cubic Ba4ZnMo3O12 [No. 229] was studied in r²SCAN (remark: the magnetic order is undecided), where its maximum local moment m_max equals 0.48 Bohr magnetons, its spontaneous magnetization equals 0.05 T, its Fermi-level spin polarization magnitude equals 15 % and its energy of the lowest non-ferromagnetic order relative to the ferromagnetic state equals -14 meV per magnetic atom. monoclinic CsIn(TeO3)BrCl [No. 14] was studied in HSE, where its formation energy from the elements equals -1.36 eV atom⁻¹. Within r²SCAN+U, Ba4Sr4PbFe4Hf2O16Br6 [Pmna] is found to have a cell volume per atom of 18.5 A^3/atom. tetragonal Ag2CoSnS4 [No. 82] was studied in r²SCAN+rVV10, where its calculated density equals 4.88 g/cc, its energy above the lowest-energy combination of other phases equals 36 meV/atom and its cohesive energy of the solid equals 3.76 eV atom⁻¹. Within Boltzmann equation in r²SCAN+rVV10, orthorhombic Ba2AuAs [No. 63] (remark: without scattering by electrons; metallic, and in good metals electrons carry most of the heat; the lattice part leaves out scattering by electrons, so may be too high) is found to have a ratio of maximum to minimum directional lattice thermal conductivity at 300 K from the Boltzmann transport equation with the r2SCAN functional of 3.87, a 300 K lattice thermal conductivity (LTC) in the lowest-κ direction from r2SCAN Boltzmann transport calculations of 0.54 W/(m K) and an isotropically averaged lattice contribution to the thermal conductivity at 300 K (vdW-corrected r2SCAN) of 1.51 W/(m K). HgGa2SnP4 [I-4] (temperature: 300, grain: 50) was studied in Boltzmann equation in PET-MAD, on a structure that the potential relaxed and DFT didn't, where its isotropic average of the lattice thermal conductivity κ_l at 300 K from MLP-based BTE calculations equals 9.96 W/(m K), its κ_ph at 300 K along the most thermally conductive direction, from the BTE using a machine learning potential (MLP) equals 10.62 W/(m K), its lowest directional lattice thermal conductivity at 300 K from the Boltzmann transport equation with a machine-learning interatomic potential equals 8.64 W/(m K), its max/min LTC anisotropy at 300 K (MLIP-BTE) equals 1.23, its κ_L,avg (300 K, isotopically pure, BTE, MLIP) equals 10.47 W/(m K) and its mode-averaged relative phonon linewidth ⟨Γ/ω⟩ (MLFF + BTE, 300 K) equals 0.59 %. Within r²SCAN, orthorhombic CsNbO2F2 [No. 38] is found to have a static ε_r of 16.2. Within r²SCAN+U, hexagonal Cu3Ta7O19 [No. 176] is found to have a position of the strongest IR band of 482 cm-1, an integrated intensity of the strongest infrared band of 9739 km/mol per formula unit, a volume-normalized sum of all IR mode intensities of 138.09 km/mol per Å³ and a relative contribution of the strongest band to the total infrared intensity of 21 %. orthorhombic CaTi2O4 [No. 63] was studied in Boltzmann equation in the hybrid HSE06, where its off-diagonal share of the phonon thermal conductivity at 300 K calculated with HSE06 equals 4.00 % and its mean relative phonon linewidth at 300 K (HSE06) equals 1.4 %. tetragonal YAsO3 [No. 92] was studied in r²SCAN+rVV10, where its maximum acousto-optical figure of merit n⁶p²/(ρv³) for longitudinal sound waves equals 12.96 10⁻¹⁵ s³/kg, its largest Brillouin scattering figure of merit n⁷p²/ρv equals 257 10⁻⁹ m² s/kg, its pressure coefficient of the mean refractive index equals 8.83 10⁻³ per GPa and its max. stress optical coefficient (SOC) equals 6.79 per TPa. orthorhombic lanthanum(III) tungstate [No. 21] was studied in r²SCAN0 (remark: without LO-TO splitting), where its ω_max(Γ) equals 1029 cm-1. When La2W3O12 (alpha, modulated scheelite-type, C2/c) is measured, the highest zone-centre phonon is 950 cm⁻¹ (powder, 300 K, Raman scattering). Within r²SCAN, Ba4Pt11In [R-3m] is found to have a total magnetic moment per atom of 0.00 μB/atom.